Computed values

| crystal | space group | case | theory | result | measured |
|---|---|---|---|---|---|
| InGaBAs3 | Imm2 | - | PET-MAD-S 1.6 (machine-learned potential) | formation energy -0.09 eV per atom | - |
| YZrB4 | #191 | 1 + 1 superlattice | MACE-MPA-0 (machine-learned potential) | bulk modulus 224 GPa | - |
| CrC | Fm-3m | -0.8% biaxial strain in the (110) plane | PBEsol | lowest optical phonon at the zone centre (negative if imaginary) 478.1 cm⁻¹ | - |
| As2O2S | C2/c | - | PBE0 | calculated smallest direct gap 3.324 eV | - |
| ErOF | #129 | - | SOGGA | net magnetic moment 1.00 μB per atom | - |
| NbCu2 | #139 | - | PET-OMat-S (machine-learned potential) | elastic constant C44 92.95 GPa; Poisson's ratio (Hill average) 0.332; longitudinal speed of sound in a polycrystal 5.100 km/s; transverse speed of sound in a polycrystal 2.557 km/s; elastic Debye temperature 354.1 K | - |
| Cs2MgZnSTe2 | Cm | - | r2SCAN | lowest optical phonon at the zone centre (negative if imaginary) 48.38 cm⁻¹; mean electronic relative permittivity 4.560; long-wavelength refractive index (mean over directions) 2.135 | - |
| rock-salt GaN | - | -2% uniaxial strain along [001] | PBEsol+SOC | calculated smallest direct gap 2.729 eV | unstrained GaN (wurtzite, P63mc): band gap = 3.42 eV |
| SiP | R-3m | - | rev-vdW-DF2 | volume 20.3 Å³ per atom | SiP (Cmc21): volume = 20.64 Å³/atom (293 K, diffraction) |
| HfZrLi2 | P4mm | on the lattice of HfZrAg2 | HSE06 | lowest optical phonon at the zone centre (negative if imaginary) 138.4 cm⁻¹ | - |
| Pb2SiGe3 | #8 | at 4 GPa | HSE06 | density of states within about 0.2 eV of the Fermi level 0.019 states/eV per atom | - |
| Fr2BaPbF6 | #146 | - | HSE06 | highest zone-centre vibration of the computed cell 390.2 cm⁻¹; energy of mixing from FrPbF3 and FrBaF3 in the R3c structure 3.972 meV/atom | - |
| HgZn3Se3Te | #156 | - | PBEsol | shear modulus (Hill average) 20.56 GPa; Young's modulus (Hill average) 54.85 GPa; elastic constant C11 80.65 GPa; elastic constant C12 41.52 GPa; elastic constant C13 36.08 GPa; elastic constant C33 109.9 GPa | - |
| CuAl3 | #164 | - | EAM (force field) | volume 15.6 Å³ per atom | - |
| Ba2Ni2In | #166 | - | r2SCAN | formation energy -0.16 eV per atom | - |
| In2GaAlP4 | P3m1 | at 4 GPa | GFN1-xTB (tight binding) | volume 22.8 Å³ per atom | - |
| HfTiTa8Mo2 | #2 | - | HSE06 | volume 17.9 Å³ per atom | - |
| BaMgAlSn2 | #119 | - | PBEsol | formation energy -0.43 eV per atom | - |
| GaAl3P3Sb | #25 | - | GW (G₀W₀@r2SCAN) | calculated smallest direct gap 1.726 eV | - |
| Fr2AgAsCl6 | #225 | -1.2% biaxial strain in the (001) plane | MS-B86bl | volume 30.9 Å³ per atom | - |
| GeSi3 | I-42d | +3% uniaxial strain along [100], other dimensions held | LDA | lowest optical phonon at the zone centre (negative if imaginary) 117.7 cm⁻¹ | - |
| SnSi4C | #44 | at 4 GPa | r2SCAN | longest distance from Sn to its first shell of neighbours 2.234 Å; change in volume -3.591 % | - |
| Ga2NP | #8 | - | rVV10 | calculated band gap 0.00 eV | - |
| V4CN3 | #10 | - | r2SCAN | density 6.249 g/cm³; mean distance to the nearest neighbour 2.044 Å; lattice constant a 4.828 Å; lattice constant b 2.785 Å; lattice constant c 5.096 Å; β of the conventional cell 90.00 ° | - |